First-principles data

DFT (PBEsol) gives matlockite (PbFCl) (-2% biaxial strain parallel to (100)) a lowest Γ-point phonon frequency excluding acoustic modes (imaginary reported as negative) of 45.40 cm-1, an orientationally averaged electronic relative permittivity ε_r,∞ of 4.854 and a directionally averaged long-wavelength refractive index of 2.203. As measured, unstrained PbFCl (P4/nmm) has a refractive index of 2.15 (single crystal, at 420 nm).
r²SCAN+rVV10 predicts that CaCu5-type LaNi5 in P6/mmm has a DOS within ~0.2 eV of E_F of 0.690 states/eV per atom, a spin polarization around the Fermi energy of -55.51 % and a maximum spin magnetic moment on a single atom of 0.429 μ_B.
DFT (r2SCAN) gives layered perovskite Sr2TiO4 (under 4 GPa pressure) a hole effective mass (harmonic mean over directions) of 1.476 mₑ.
DFT (PBE) predicts that AgCrS2 in R3m has an atomic volume of 18.4 A^3/atom. Measurements on AgCrS2 (R3m) find a volume of 17.93 Å³/atom (4 K, diffraction).
DFT (r2SCAN) gives a 2D form of ordered MgI0.5Br1.5 a conduction-band effective mass of 0.33 mₑ.
DFT (PBEsol) predicts that Y4Ti3SnO14 in R-3m has a conduction-band effective mass of 1.52 mₑ.
RPBE predicts that tetragonal PbTiO3 has a calculated band gap of 1.79 eV.
r²SCAN+D3(BJ) gives ordered GaP0.75As0.25 in Cm a hole effective mass (harmonic mean over directions) of 0.207 mₑ, a modulus of rigidity (Hill average) of 55.95 GPa, a Young's modulus E in the Hill approximation of 138.1 GPa, an isotropic Poisson ratio (VRH) of 0.234 and an empirical Vickers hardness estimate of 8.449 GPa.
DFT (r2SCAN) predicts that calcite CaCO3 (under +0.75% shear between [1-100] and [0001]) (remark: doubtful) has a conduction-band effective mass of 1.79 mₑ.
rVV10 gives Ta2GeSn in P3m1 a DOS within ~0.2 eV of E_F of 0.533 states/eV per atom and a ⟨v_F⟩ of 4.394 10⁵ m/s.
DFT (r2SCAN) gives zinc-blende SnC an elastic stiffness c44 of 124.2 GPa, an isotropic Poisson ratio (VRH) of 0.223, an empirical Vickers hardness estimate of 13.98 GPa, an aggregate compressional wave velocity V_P of 6.211 km s⁻¹, a polycrystalline shear wave velocity of 3.707 km s⁻¹ and a θ_D from the mean sound velocity of 483.7 K.
DFT (PBEsol) predicts that aragonite-type SrCO3 has a static dielectric constant of 7.7. When it is measured, the static permittivity is 8.85 (powder, 298 K, dielectric measurement at 200 kHz).